First-principles data

crystal	space group	method	calculated electronic band gap [eV]	measured
tetragonal Cs₂TiI₂Br₄	I4/mmm, No. 139	DD-RSH-CAM+SOC	3.27	Cs2TiI2Br4 (alloy, Fm-3m): optical gap 1.13 eV (indirect optical onset)
MgAgCu2	P4/mmm	PBEsol+SOC	0.00	-